First-principles data

CaB3O3(OH)5·4H2O [No. 14] by RPBE, Reuss's bound, as under hydrostatic pressure (remark: it relaxed far from the starting structure) => bulk modulus 11 GPa
YCrO4 [I41/amd] by revPBE => bulk modulus 114 GPa [measured: bulk modulus 136 GPa (zircon, powder, 300 K, high-pressure XRD)]
hcp Tm by vdW-DF2 (remark: 4f moments left out) => spin moment of Tm 0.00 μB [measured: ordered moment 7 μB (hexagonal, for Tm, neutron diffraction)]
EuB6 [Pm-3m] by optB88-vdW => volume 10.2 Å³ per atom [measured: volume 10.51 Å³/atom (diffraction)]
monoclinic CePO4 by optB86b-vdW => formation energy -3.07 eV per atom [measured: formation enthalpy -1964 kJ/mol (powder, 298 K, oxide melt solution calorimetry)]
Cd2SiO4 [Fddd] by hybrid DFT (HSE06) => formation energy -1.91 eV per atom
AuNb3 [No. 223] by vdW-DF3-opt2 => volume 17.6 Å³ per atom [measured: volume 17.56 Å³/atom (diffraction)]
Cs5P5Se12 [No. 81] by revPBE => formation energy -0.60 eV per atom
Sn2Ga2S5 [No. 33] by revPBE+D3 => formation energy -0.65 eV per atom
Rh2Sm [No. 227] by revPBE => lattice constant a 7.653 Å [measured: a = 7.492 Å (MgCu2 type, Rh-rich)]
Na2O2 [No. 189] by revPBE+D3 => lattice constant a 6.191 Å, lattice constant c 4.442 Å [measured: a = 6.22, c = 4.47 Å (hexagonal)]
brucite Mg(OH)2 [P-3m1] by r2SCAN0 => calculated least direct gap 7.62 eV
PbAlO4B [No. 62] by r2SCAN+D4 => elastic constant C33 159 GPa, elastic constant C44 96.8 GPa, elastic constant C66 63.1 GPa
La2O6S [No. 15] by DFT (r2SCAN) => lattice constant a 14.409 Å, lattice constant b 4.288 Å, lattice constant c 8.389 Å, cell angle β 107.05 degrees [measured: a = 14.362, b = 4.288, c = 8.391 Å (single crystal, single-crystal diffraction, on the paper's own axes)]
Bi2ZnB2O7 [Pba2] by rev-vdW-DF2 => lattice constant a 10.864 Å, lattice constant b 10.997 Å, lattice constant c 4.926 Å [measured: a = 10.823, b = 11.016, c = 4.884 Å (293 K, diffraction, on the paper's own axes)]
Al2MgO4 spinel [No. 227] by revPBE (remark: the highest polar mode's) => TO phonon at Γ 632 cm⁻¹